DFT results

Ta₄ZnGeC₂ (P6̄m2) was studied in DFT-LDA, where its volume equals 13.7 Å³ per atom. Within r²SCAN, ScGaN2 (P4/nmm) is found to have a volume of 10.6 Å³ per atom. ordered Mg₀.₅Cd₀.₅CN₂ (R3̄m) (2 + 2 superlattice) was studied in PET-OMat-S (machine-learned potential), where its volume equals 12.5 Å³ per atom. ordered Mg₂PtIn₀.₅Al₀.₅ (P6̄m2) was studied in GGA-PBEsol, where its volume equals 18.5 Å³ per atom. CuAgAl2Se2Te2 (P1) was studied in DFT-LDA, where its volume equals 24.6 Å³ per atom. Within GGA-PBEsol, ordered Ba₃.₅Ca₀.₅Cd (P1) is found to have a volume of 46.8 Å³ per atom. Within r²SCAN, SrSc₂HfO₆ (R3) is found to have a volume of 12.9 Å³ per atom. CaMnSi₂O₆ (R3̄) was studied in r²SCAN, where its volume equals 12.6 Å³ per atom. Experimentally, CaMnSi2O6 (C2/c) has a volume of 11.65 Å³/atom (diffraction). Within MACE-MPA-0 (machine-learned potential), AgCuAl₆ (P4/mmm) is found to have a volume of 15.9 Å³ per atom. LaRhGa3 (Fmm2) was studied in PET-OMAD-S (machine-learned potential), where its volume equals 19.2 Å³ per atom. Al₄CO₄ (aluminium tetraoxycarbide) (Cmc2₁) was studied in SevenNet-0+D3(BJ) (machine-learned potential), where its volume equals 12.5 Å³ per atom. When Al4CO4 (Cmc21) is measured, the volume is 12.46 Å³/atom (diffraction). Cs₂TeF₄Cl₂ (I4/mmm) was studied in r2SCAN+D4, where its volume equals 30.5 Å³ per atom. Ta₂W₄Mo (R3̄m) was studied in PET-OMat-S (machine-learned potential), where its volume equals 16.6 Å³ per atom. Within PET-OMAD-S (machine-learned potential), Zr3N2O3 (Cmcm) is found to have a volume of 14.1 Å³ per atom. ordered Rb₀.₅K₀.₂₅Na₀.₂₅AuSe₀.₅S₀.₅ (Imm2) was studied in GGA-PBEsol, where its volume equals 28.8 Å³ per atom. Within GFN1-xTB (tight binding), δ′-dititanium nitride (-1% biaxial strain in the (100) plane) is found to have a volume of 12.2 Å³ per atom. Measurements on unstrained Ti2N (I41/amd) find a volume of 12.58 Å³/atom (diffraction). V₃Cu₂ (I4/mmm) (at 6 GPa) was studied in DFT-LDA, where its volume equals 11.7 Å³ per atom. Within PET-MAD-S 1.6 (machine-learned potential), InGaAl2P4 (P-4m2) is found to have a volume of 21.7 Å³ per atom. MgPd₂Ag (Fm3̄m) was studied in PET-OMat-S (machine-learned potential), where its volume equals 16.3 Å³ per atom. Within PET-OMAD-S (machine-learned potential), SnCd₃Te₄ (I4̄2m) is found to have a volume of 36.8 Å³ per atom. ordered ScSi₀.₅Ge₀.₅S₃ (R3) was studied in rVV10, where its volume equals 21.9 Å³ per atom. Within PET-OMat-S (machine-learned potential), ordered Ga₀.₅Al₀.₅Sb (R3m) is found to have a volume of 30.1 Å³ per atom. Ba₂Au (I4/mmm) was studied in GGA-PBEsol, where its volume equals 38.9 Å³ per atom. Within OFR2, BaSrAgAuO₄ (P1̄) is found to have a volume of 16.4 Å³ per atom. Within PET-MAD-S 1.6 (machine-learned potential), BaSiO3 (R-3m) is found to have a volume of 11.9 Å³ per atom. W₂Al (P3̄m1) was studied in GGA-PBEsol, where its volume equals 15.3 Å³ per atom. Ag2Hg2Sc2TeS5 (P1) was studied in PET-OMAD-S (machine-learned potential), where its volume equals 25.1 Å³ per atom. Within PET-OMat-S+D3(BJ) (machine-learned potential), Ca4AsSbO (I4mm) is found to have a volume of 23.7 Å³ per atom. LaAuSe₂ (Pnnm) was studied in WC, where its volume equals 27.1 Å³ per atom. ordered Cs₀.₅Rb₀.₅CdBi (P4mm) was studied in HSE, where its volume equals 38.3 Å³ per atom. Within DFT-LDA, rutile SnO2 (P42/mnm) is found to have a volume of 11.7 Å³ per atom. Measurements on SnO2 (P42/mnm) find a volume of 11.92 Å³/atom (diffraction). Within GGA-PBEsol, BaSrLaCa₃ (I4/mmm) is found to have a volume of 43.8 Å³ per atom.